Calculated properties

1. ordered Ge0.2Si0.8C (R3m): SevenNet-l3i5 (machine-learned potential) incompressibility 204 GPa
2. Co2LaYSi2 (P4mm), P = 4 GPa: DFT (PBEsol) cell volume per atom 17 Å^3/atom
3. ordered Cd0.25Zn0.75S (R3m): MACE-MPA-0 (machine-learned potential) formation energy per atom -0.8 eV atom⁻¹
4. ZrGeSi2O8 (P3), P = 4 GPa: DFT (PBE) (remark: doubtful) orientationally averaged effective hole mass (harmonic average) 2.655 m_0
5. VSnS2Se2, nanosheet, constrained to the SnHfS2Se2 lattice: WC calculated band-gap energy 0.0 eV
6. GaInO3 (R-3): revPBE electron band mass 0.17 m_0
7. Sn2ZrSe6 (C2/m), constrained to the TiSn2Se6 lattice: optB88-vdW N(E) within ~0.2 eV of EF 0.203 states/eV per atom
8. ordered IrAuGa1.5Al1.5 (Pm): DFT (LDA) formation energy per atom -0.5 eV atom⁻¹
9. Zr5HfN6 (C2/m), applied [010]–[001] shear of +4.5%: DFT (PBEsol) mean nearest-neighbor separation 2.234 angstrom, smallest first-neighbour distance of zirconium 2.242 angstrom, maximum distance from Zr to its first-shell neighbors 2.337 angstrom
10. AlBN2 (R3m), at 5 GPa: DFT (PBEsol) cell volume per atom 8 Å^3/atom
11. SiO2 (P6222): DFT (PBEsol) total energy with respect to the P3121 structure 9.99 meV atom⁻¹
12. WO3 (Pm-3m), +1% biaxial strain parallel to (001): DFT (PBEsol) cell volume per atom 14 Å^3/atom; vs experiment: unstrained WO3 (P21/c): volume = 13.22 Å³/atom (diffraction)